DFT results

At the DFT-PBEsol level, AlGaIn2Sb4 [I-4, #82] shows a volume of 31.6 Å³/atom. At the DFT-HSE06 level, Al3NiCoRu [P4mm, #99] ((110) plane strained biaxially by -2%) shows a lowest optical phonon at the zone centre (negative if imaginary) of 136.3 cm⁻¹. In experiments on SnNi3 (P63/mmc), the band gap is 0 eV (metallic, no gap). According to HISS+SOC, SnNi3 [I4/mmm, #139] has a calculated band gap of 0.00 eV. At the DFT-r2SCAN level, ScRbF2Br2 [P4/mmm, #123] shows a highest zone-centre vibration of the computed cell of 553.4 cm⁻¹. At the DFT-PBEsol level, Ag2HgGeSe4 [I-42m] shows a lowest optical phonon at the zone centre (negative if imaginary) of 18.32 cm⁻¹. At the DFT-r2SCAN level, Zn4Cd4S5Se3 [P3m1, #156] shows a volume of 23.6 Å³/atom. In the lab, unstrained WS2 (2H, P63/mmc) shows a = 3.154 Å. In the lab, unstrained WS2 (P63/mmc) shows a density of 7.4 g/cm³. At the r2SCAN+D3(BJ) level, 2H-WS2 [P6_3/mmc, #194] ((0001) plane strained biaxially by -2%) shows a lattice constant a of 3.105 Å, a lattice constant c of 12.49 Å, a density of 7.895 g/cm³, a mean distance to the nearest neighbour of 2.392 Å, a shortest distance from W to its first shell of neighbours of 2.392 Å and a longest distance from W to its first shell of neighbours of 2.392 Å. At the r2SCAN+D3(BJ) level, Mg4AsPN6 [Cm, #8] shows a mean electronic relative permittivity of 4.160 and a long-wavelength refractive index (mean over directions) of 2.040. At the rVV10 level, LaHBr2 [R3m, #160] shows a volume of 25.7 Å³/atom. According to MS0, AlS [Pnnm, #58] has a volume of 23.3 Å³/atom. According to DFT-PBEsol, SnMg2GeAs3P [P1, #1] (remark: doubtful) has a mean electronic relative permittivity of 11.43 and a long-wavelength refractive index (mean over directions) of 3.381. At the DFT-PBEsol level, Mo6GaSi [Pm-3] shows a Poisson's ratio (Hill average) of 0.276, a longitudinal speed of sound in a polycrystal of 6.772 km/s, a transverse speed of sound in a polycrystal of 3.767 km/s and an elastic Debye temperature of 511.3 K. At the DFT-r2SCAN level, MgPb3Sn2Se6 [P3m1] shows a formation energy of -0.69 eV/atom. At the DFT-r2SCAN level, Zn3Mg2SSe4 [R3m, #160] ((10-10) plane strained biaxially by -1.6%) shows a lowest optical phonon at the zone centre (negative if imaginary) of 35.88 cm⁻¹. According to DFT (LDA), Pb2Sb2O7 [Imma, #74] has a hole mass (harmonic mean over directions) of 1.523 m_e. According to DFT-r2SCAN, LiCu4I5 [R-3m, #166] (remark: without LO-TO splitting) has a highest zone-center phonon of 275 cm-1.